Calculated properties

Task: estimate the PBEsol result for CaY2SnC (space group P4/mmm).
Answer: V/N 23.0 Å³ per atom

Task: estimate the rigid-ion Morse (force field) result for ordered Mg0.5Zn0.5O (space group P3m1, #156).
Answer: V/N 11.8 Å³ per atom

Q: What does PBEsol give for Sr2Ir2InSi (space group P4mm)?
A: The V/N is 23.6 Å³ per atom.

When ZrO (Fm-3m) is measured, the volume is 12.33 Å³/atom (diffraction).
Task: estimate the LDA result for rock-salt ZrO.
Answer: V/N 11.4 Å³ per atom

Q: What does AM05 give for Al2MoTi5C4 (space group P-3m1, #164)?
A: The V/N is 12.4 Å³ per atom.

Task: estimate the vdW-DF2 result for Mg2AsCl (space group P4/mmm, #123).
Answer: V/N 22.5 Å³ per atom

Task: estimate the PBEsol result for Ba2NF (space group R-3m, #166) ((0001)-plane biaxial strain: +1.6%).
Answer: V/N 22.6 Å³ per atom

Q: What does r2SCAN+D3(BJ) give for RbSc2Cl7 (space group Cmmm) (+3% biaxial strain in the (001) plane)?
A: The V/N is 27.4 Å³ per atom.

Q: What does PBEsol give for chalcopyrite ZnSiAs2 (space group I-42d)?
A: The V/N is 21.4 Å³ per atom.

Task: estimate the PET-MAD-S 1.6 (machine-learned potential) result for Pb2CGe (space group P3m1, #156).
Answer: V/N 25.3 Å³ per atom

Q: What does HSE06 give for GaZn2AuY (space group I-4m2, #119)?
A: The V/N is 18.9 Å³ per atom.

Q: What does rVV10 give for CClF3 (space group Cmc21, #36)?
A: The V/N is 15.5 Å³ per atom.